1. α-NaFeO2-type KBiS₂: HSE06 hybrid DFT theoretical E_g (direct) 2.46 eV; vs lab value: KBiS2 (alloy, Fm-3m): band gap 1.23 eV (diffuse reflectance)
2. monoclinic CaCdI₄ [P2/m]: HSE06 hybrid DFT theoretical E_g (direct) 3.39 eV